DFT results

* NaCuSe (space group No. 129), V_{Na}^{0} defect, 24-site supercell, all Δμ = 0 relative to the elemental phases: PBE (remark: doubtful: it includes the strain energy of another functional's geometry) E_form 1.2 eV
* rhombohedral barium titanate: PBE unit-cell edge length a 5.748 Å, cell length c 7.097 Å [measured: a = 5.655, c = 6.955 Å (diffraction)]
* InMnH3 (space group No. 160): PBEsol DOS near E_F (about ±0.4 eV) 0.329 states/eV per atom, spin polarization around the Fermi energy -16.77 %, maximum atom-resolved spin moment 1.094 μ_B
* LiH2N (space group No. 5), V_{H}^{0} defect (site 1 of 2), 32-atom simulation cell: r²SCAN net spin magnetisation per cell 1 μ_B, maximum atom-resolved spin moment 0.598 μ_B
* W3Ge2Si4 (space group Fmm2): SevenNet-0 (machine-learned potential) compression modulus 189 GPa
* ordered Si2.5Ge1.5C (space group No. 8), Sb_{Ge} defect (site 2 of 3), site fraction 1/9: r²SCAN unit-cell edge length a 11.72 Å, b-axis length 3.610 Å, cell length c 8.895 Å, average of the 4 shortest interatomic distances from the doping site 2.494 Å, relative change in mean atomic volume 1.629 %
* potassium fluoride (KF) (space group No. 225), (001) facet, slab thickness = 5.3 Å: WC (remark: doubtful: it includes the strain energy of another functional's geometry) γ_surf 0.2 J/m2
* tetragonal strontium carbide, (110) facet, slab thickness = 11.6 Å: r2SCAN+D3(BJ) electron affinity (EA) 2.8 eV
* ordered MgS0.5Se0.25Te0.25 (space group No. 156), V_{Mg}^{0} defect (next to 3 S and 1 Te), 32-atom simulation cell: PBE average nearest-neighbor outward relaxation at the defect site -0.017 Å, largest displacement of a host atom 0.327 Å
* YAlO3 (space group R-3c): PBEsol volume 10 Å^3/atom [measured: YAlO3 (P63/mmc): volume = 12.34 Å³/atom (diffraction)]
* WMoP2As2 (space group Cm): PBEsol compression modulus 179 GPa
* ordered Ge0.5Si0.5O2 (space group No. 14), V_{O}^{0} defect (next to 2 Ge and 1 Si), 36-atom simulation cell: PBEsol average nearest-neighbor outward relaxation at the defect site -0.017 Å, largest displacement of a host atom 0.368 Å
* NiPdSi2 (space group Pmn21): AM05 (remark: doubtful: it includes the strain energy of another functional's geometry) E_f -0.5 eV atom⁻¹
* Ba3SrCl8 (space group Pm-3m): HSE06 (remark: doubtful: it includes the strain energy of another functional's geometry) SrCl2–BaCl2 mixing energy (Fm-3m endmembers as reference) 5.346 meV/atom
* NbVO4 (space group No. 109), v_{O}^{0} defect (next to 1 Nb and 2 V), 36-atom simulation cell: PBEsol average nearest-neighbor outward relaxation at the defect site 0.369 Å, largest displacement of a host atom 0.447 Å
* ordered Sn0.2Si0.8C (space group No. 156), N_{C} defect (site 4 of 5), site fraction 1/15: PBE energy of substitution 0.1 eV
* Cd2ZnTe3 (space group No. 8), Ag_{Zn} defect, site fraction 1/5: MACE-MPA-0 (machine-learned potential) energy of substitution 0.6 eV
* PtNi3 (space group No. 15), (001) facet, slab thickness = 5.5 Å: LDA E_vac − E_F 5.2 eV
* SnCdSeTe (space group No. 160), (11-20) facet, slab thickness = 4.3 Å: PBEsol electron affinity (EA) 3.7 eV
* Ti2IrNiSi2 (space group No. 11): MACE-MPA-0 (machine-learned potential) volume 14 Å^3/atom
* hafnium oxide (HfO2) (space group No. 29), (100) facet, slab thickness = 7.9 Å: PBE IP 7.0 eV
* ordered PbS0.25Se0.75 (space group No. 123): HSE06 computed energy band gap 0.7 eV
* copper (Cu): LDA DOS near E_F (about ±0.4 eV) 0.285 states/eV per atom
* Hf2Ti2CN (space group No. 65), (010) facet, slab thickness = 15.3 Å: rev-vdW-DF2 E_vac − E_F 3.6 eV